double perovskite Cs2KBiF6: calculated and measured properties

Volume. In the lab it is 21.83 Å³/atom (diffraction). Calculations give 23.32 Å³/atom with GGA-PBE, 21.5 Å³/atom with r²SCAN+rVV10, 22.7 Å³/atom with HSE and 22.05 Å³/atom with r²SCAN.